According to HSE06, Zn4MnTe4Se (I-4) has a computed min. direct gap of 2.44 eV and a computed band-gap energy (incl. SOC) of 2.25 eV.
According to HSE06, Cu<sub>11</sub>Mn<sub>13</sub>O<sub>32</sub> (C2/m) has a computed min. direct gap of 0.76 eV.
According to HSE06, RaSbO<sub>2</sub>I (Cmcm) has a computed min. direct gap of 3.47 eV.
At the r2SCAN+U level, RbNa<sub>2</sub>FeO<sub>3</sub> (Pnma) shows a computed min. direct gap of 3.35 eV.
At the HSE06 level, Rb3AuSn4 (Pmmn) shows a computed min. direct gap of 1.23 eV and a computed band-gap energy (incl. SOC) of 0.95 eV.
According to HSE06, Sr<sub>2</sub>GeS<sub>4</sub> (P2<sub>1</sub>/m) has a computed min. direct gap of 3.50 eV.
According to HSE06, NaAlPH (P3m1) has a computed min. direct gap of 3.86 eV.
At the HSE06 level, zinc-blende GaN (F-43m) shows a computed min. direct gap of 3.05 eV and a computed band-gap energy (incl. SOC) of 3.04 eV. Experiment gives it a band gap of 3.28 eV (zincblende, 0 K) and a band gap of 3.27 eV (zinc-blende, approximate value).
According to HSE06, BaBi<sub>6</sub>V<sub>4</sub>O<sub>20</sub> (P-1) has a computed min. direct gap of 4.37 eV, a calculated density of 6.50 g cm⁻³ and a decomposition energy (negative if stable) of -16 meV per atom.
According to HSE06, FeSbS (P21/c) has a computed min. direct gap of 1.70 eV and a computed band-gap energy (incl. SOC) of 1.33 eV.
According to HSE06, SrV<sub>4</sub>O<sub>9</sub> (P4/n) has a computed min. direct gap of 4.02 eV, a calculated density of 3.80 g cm⁻³ and a decomposition energy (negative if stable) of -2 meV per atom.
At the HSE06 level, Al<sub>4</sub>GeO<sub>8</sub> (C2/m) shows a computed min. direct gap of 6.01 eV and a computed band-gap energy (incl. SOC) of 5.95 eV.
According to HSE06, Li<sub>6</sub>ZnO<sub>4</sub> (P4<sub>2</sub>/nmc) has a computed min. direct gap of 5.46 eV.
At the HSE06 level, In<sub>3</sub>GaN<sub>4</sub> (Cm) shows a computed min. direct gap of 1.06 eV, a calculated density of 6.79 g cm⁻³ and a decomposition energy (negative if stable) of 102 meV per atom.
At the r2SCAN+rVV10 level, AgZnGaTe3 (Cm) shows a computed min. direct gap of 0.48 eV.
According to r2SCAN+U, MnSeO<sub>4</sub> (Cmcm) has a computed min. direct gap of 2.83 eV and a computed band-gap energy (incl. SOC) of 2.56 eV.
According to HSE06, CaZn<sub>2</sub>N<sub>2</sub> (P-3m1) has a computed min. direct gap of 1.89 eV. Experiment gives CaZn2N2 (P-3m1) a band gap of 1.92 eV (trigonal, isostructural to CaMg2N2, ceramic, 300 K, photoluminescence).
According to HSE06, SrGa<sub>12</sub>O<sub>19</sub> (P6<sub>3</sub>mc) has a computed min. direct gap of 3.98 eV.
At the HSE06 level, KAgF<sub>4</sub> (I4/mcm) shows a computed min. direct gap of 3.98 eV.
At the HSE06 level, NiMnF<sub>6</sub> (R-3) shows a computed min. direct gap of 4.51 eV, a calculated density of 3.86 g cm⁻³ and a decomposition energy (negative if stable) of -74 meV per atom.
According to HSE06, SrZnSnSe<sub>4</sub> (Ama2) has a computed min. direct gap of 2.70 eV.
According to HSE06, antiperovskite Rb<sub>3</sub>AuO (Pm-3m) has a computed min. direct gap of 1.12 eV.
At the HSE06 level, SbSiTe3 (R-3) shows a computed min. direct gap of 0.92 eV and a computed band-gap energy (incl. SOC) of 0.66 eV. Experimentally, it has a band gap of 0.6 eV (powder, optical absorption edge).
According to HSE06, Y<sub>2</sub>WO<sub>6</sub> (P4<sub>2</sub>/mnm) has a computed min. direct gap of 4.11 eV.
According to HSE06, Mg2Cd2TeSe3 (C2) has a computed min. direct gap of 2.38 eV.
According to HSE06, Sr<sub>3</sub>CdS<sub>4</sub> (Pmmm) has a computed min. direct gap of 2.82 eV.
At the HSE06 level, KLiBeF<sub>4</sub> (P6<sub>3</sub>) shows a computed min. direct gap of 9.29 eV.
At the HSE06 level, Li2MgH4 (P4122) shows a computed min. direct gap of 4.80 eV.
At the HSE06 level, SrO<sub>3</sub> (Aea2) shows a computed min. direct gap of 4.48 eV.
According to HSE06, orthorhombic Li<sub>3</sub>AlF<sub>6</sub> has a computed min. direct gap of 10.70 eV.
According to HSE06, cubic PbZrO<sub>3</sub> has a computed min. direct gap of 3.48 eV.
According to HSE06, Th<sub>2</sub>N<sub>2</sub>Te (I4/mmm) has a computed min. direct gap of 2.38 eV and a computed band-gap energy (incl. SOC) of 1.94 eV.